{"compound": "monoclinic Hg3 Se1 Te2", "space_group": "Cc", "method": "DFT-r2SCAN", "G [GPa]": 14, "modulus of elasticity [GPa]": 37}
{"compound": "cubic C3 Sc4", "space_group": "I4̄3d", "method": "DFT-HSE06", "calculated bandgap energy [eV]": 1.0}
{"compound": "orthorhombic Ba5 N6 Si2", "space_group": "P2₁2₁2₁", "method": "DFT-r2SCAN", "G [GPa]": 26, "modulus of elasticity [GPa]": 69}
{"compound": "orthorhombic Cu2 Hg1 S3 Se1 Si1", "space_group": "Pmn2₁", "method": "r²SCAN+rVV10", "total magnetic moment per atom [μB/atom]": 0.0}
{"compound": "tetragonal Ir2 Si1 Zn1", "space_group": "P4/mmm", "system": "(001) surface plane", "method": "DFT-r2SCAN", "WF [eV]": 4.1}
{"compound": "orthorhombic Se1 Ti3", "space_group": "Cmcm", "system": "gallium interstitial defect (Gaᵢ)", "method": "DFT-r2SCAN", "remark": "with one Se atom pushed out of its site, with the framework broken", "binding energy of an extra gallium atom to the host lattice [eV]": -1.21}
{"compound": "orthorhombic Fe1 O3 Sr2", "space_group": "Immm", "method": "DFT-r2SCAN", "density ρ [g/cm³]": 5.18, "E_hull (compound itself excluded from the hull) [meV/atom]": 36, "cohesive energy (E_coh) [eV per atom]": 5.29}
{"compound": "rhombohedral Ca1 Mg1 O6 Ti2", "space_group": "R3", "method": "DFT-HSE06", "calculated bandgap energy [eV]": 5.3}
{"compound": "monoclinic hafnium tritelluride", "space_group": "P2₁/m", "system": "(001) surface plane", "method": "optB86b-vdW", "WF [eV]": 5.0}
{"compound": "monoclinic O6 Sr2 Te1 Zn1", "space_group": "C2/m", "method": "DFT-r2SCAN", "particle elongation (Gibbs–Wulff construction)": 1.02, "flatness of the equilibrium crystal shape": 1.056, "Wulff area fraction of the main facet family [%]": 26, "⟨γ⟩_Wulff [J/m2]": 1.14, "energy of formation for a particle 5 nanometres in size [eV per atom]": -2.117, "equilibrium crystal shape (ECS) sphericity Ψ": 0.95}
{"compound": "Ga5P3Te3", "space_group": "Pmm2", "system": "start: HSE06", "method": "G0W0 from HSE06", "minimum direct G0W0 band gap (HSE06 starting point) [eV]": 0.85, "smallest vertical gap relative to the band gap E_g, both from HSE06-based G₀W₀ [eV]": 0.13}
{"compound": "Ta2CTe2", "space_group": "P3m1", "method": "vdW-DF-cx", "total magnetic moment per atom [μB/atom]": 0.0}
{"compound": "orthorhombic Al2 O5 Sr2", "space_group": "Ima2", "system": "nickel on the aluminum site (Ni_Al)", "method": "the study of a defect (r²SCAN, against HSE06's band edges)", "defect formation enthalpy at mid-gap E_F under the growth conditions most favourable to the defect [eV]": 0.14}
{"compound": "L12-ordered CoPt₃", "method": "DFT-r2SCAN", "density ρ [g/cm³]": 18.44, "E_hull (compound itself excluded from the hull) [meV/atom]": -3, "cohesive energy (E_coh) [eV per atom]": 5.58, "DOS at the Fermi level [per eV per atom]": 0.79}
{"compound": "orthorhombic C3 Sc1 Ta2", "space_group": "Immm", "system": "(010) surface plane", "method": "DFT-r2SCAN", "r2SCAN-calculated energy of nondissociative adsorption of H₂O [eV]": -0.68}
{"compound": "Hf2CuGa3", "space_group": "Cm", "system": "(111) surface, slab: large", "method": "RPBE", "DFT-RPBE adsorption energy E_ads of H [eV]": -0.42, "DFT-RPBE adsorption energy E_ads of N [eV]": -1.24, "DFT-RPBE ΔΔE_ads(H − N) [eV]": 0.82}
{"compound": "Ba4In2Te2Se5", "space_group": "P4/mbm", "method": "r²SCAN+rVV10", "compression modulus [GPa]": 34}
{"compound": "rhombohedral ordered MgTe₀.₅Se₀.₅", "space_group": "R3m", "method": "r²SCAN+rVV10", "maximum longitudinal piezoelectric stress coefficient [C/m²]": 0.25, "piezoelectric charge coefficient d_33 along the direction of its maximum [pC/N]": 5.2, "highest longitudinal piezoelectric g constant [mV m/N]": 81.5, "maximum shear-mode piezoelectric charge coefficient [pC/N]": 8.5, "hydrostatic charge constant (d_h) [pC/N]": 0.5, "highest piezoelectric coupling k² for thickness-longitudinal vibration [%]": 1.3}
{"compound": "orthorhombic Cu1 Na1 Se3 Zr1", "space_group": "Pnma", "expt.": "optical gap 1.0 eV (at an unstated temperature, by diffuse reflectance, on a powder)", "method": "DFT-HSE06", "calculated E_g^dir [eV]": 1.04}
{"compound": "tetragonal Be2 Cu1 Ga1 Te4", "space_group": "I4̄2m", "method": "DFT-r2SCAN", "density ρ [g/cm³]": 5.51, "E_hull (compound itself excluded from the hull) [meV/atom]": 18, "cohesive energy (E_coh) [eV per atom]": 3.31}
{"compound": "monoclinic Ba2 Bi1 Ga11 O20", "space_group": "Cm", "method": "DFT-r2SCAN", "total magnetic moment per atom [μB/atom]": 0.0}
{"compound": "orthorhombic Ge4 Zr5", "space_group": "Pnma", "method": "DFT-r2SCAN", "cell volume per atom [Å³/atom]": 19}
{"compound": "tetragonal Ag2 Mg1 S4 Si1", "space_group": "I4̄2m", "system": "(103) surface plane", "method": "DFT-r2SCAN", "surface energy σ [J/m2]": 0.5}
{"compound": "hexagonal Hf2 N1 Ti1", "space_group": "P6₃/mmc", "method": "DFT-r2SCAN", "G [GPa]": 89, "modulus of elasticity [GPa]": 224}